Formula, Space group, measured, Theory, Shear modulus [GPa], Young's modulus [GPa], Poisson ratio, Density [g/cm³], Hydrostatic bulk modulus [GPa], Universal anisotropy index
SrB₆, Pm-3m, density = 3.39 g/cm³ (288 K), r²SCAN, 120, 285, 0.19, 3.44, 153, 1.2
WB₄, P6₃/mmc, "WB4 (hexagonal hP10, P63/mmc): bulk modulus = 262.5 GPa (single crystal, 295 K, single-crystal X-ray diffraction under pressure to 54 GPa)", r²SCAN, 230, 552, 0.20, 9.13, 297, 0.53
Ta₂MnFe₃, R-3m, -, r²SCAN, 116, 289, 0.25, 12, 190, 0.09
GeAsTe₃, P-31m, -, r2SCAN+rVV10, 14.5, 37.0, 0.28, 5.78, 24.1, 2.9
SrNiSi₂O₆, C2/c, -, r2SCAN+U, 70.0, 178, 0.27, 4.32, 127, 0.26
γ-BiB₃O₆, -, "BiB3O6 (C2): bulk modulus = 38 GPa (high-pressure powder XRD); BiB3O6 (α, C2): density = 5.033 g/cm³ (single crystal)", r²SCAN, 112, 267, 0.19, 6.17, 143, 0.24
ZnInGaSeS₃, P1, -, r²SCAN, 24.0, 60.6, 0.27, 4.27, 42.8, 1.1
Y2Pd5Sn2, P4/mmm, -, r²SCAN, 30.3, 83.5, 0.38, 8.87, 111, 0.69
Sc₄Ir₅Zn, P4/mmm, -, r²SCAN, 89.3, 231, 0.29, 12.6, 188, 0.06
Ca₂RuInN, P4/mmm, -, r²SCAN, 48.9, 123, 0.26, 5.27, 72.8, 3.3
CuMg₁₄NiO₁₆, P4/mmm, -, r2SCAN+U, 125, 301, 0.21, 4.01, 170, 0.17
Ce2Rh2Ga, C2/c, -, r²SCAN, 22.8, 62.8, 0.38, 8.83, 85.7, 1.2